{"formula": "YNi2Zn4", "case": "(100) film, about 10 Å thick (on the ordered crystal's own axes)", "xc": "HISS", "theoretical band gap Eg [eV]": 0.00}
{"formula": "Ag5Cu4", "sg": "P-3m1", "case": "(10-11) surface, 9.5 Å film", "xc": "r2SCAN+SOC", "theoretical band gap Eg [eV]": 0.00}
{"formula": "(110) RuIr3 surface", "sg": "#123", "case": "7.6 Å film", "xc": "HSE", "theoretical band gap Eg [eV]": 0.00}
{"formula": "(100) monoclinic HfO2 surface", "sg": "#14", "case": "10.0 Å film", "xc": "GGA-PBEsol", "theoretical band gap Eg [eV]": 3.64, "experimental value": "bulk HfO2 (P21/c): band gap = 5.9 eV"}
{"formula": "BaSr2Au6", "case": "(10-10) thin film, about 7 Å thick ({11-20} on the underlying hexagonal axes), with Cu for the outermost Au", "xc": "r²SCAN", "theoretical band gap Eg [eV]": 0.00}
{"formula": "(11-20) In2CoNiSb2 surface", "sg": "#160", "case": "6.5 Å film", "xc": "HSE12", "theoretical band gap Eg [eV]": 0.00}
{"formula": "HfTiSnS6", "sg": "#146", "xc": "N12-SX", "theoretical band gap Eg [eV]": 1.07}
{"formula": "(100) MgZr3N4 surface", "sg": "#139", "case": "4.5 Å film", "xc": "HSE", "theoretical band gap Eg [eV]": 0.00}
{"formula": "RuInSn", "sg": "#127", "xc": "r²SCAN", "theoretical band gap Eg [eV]": 0.00}
{"formula": "ordered Sn0.75Ge0.25S0.25Se1.75", "sg": "#8", "case": "two-dimensional structure, 2 layers", "xc": "PBEsol+D3(BJ)", "theoretical band gap Eg [eV]": 0.47}
{"formula": "(100) Cs4TeHI surface", "sg": "#107", "case": "5.6 Å film", "xc": "HSE", "theoretical band gap Eg [eV]": 2.43}
{"formula": "(110) MgPtNiAl surface", "sg": "#216", "case": "17.0 Å film", "xc": "HSE03", "theoretical band gap Eg [eV]": 0.00}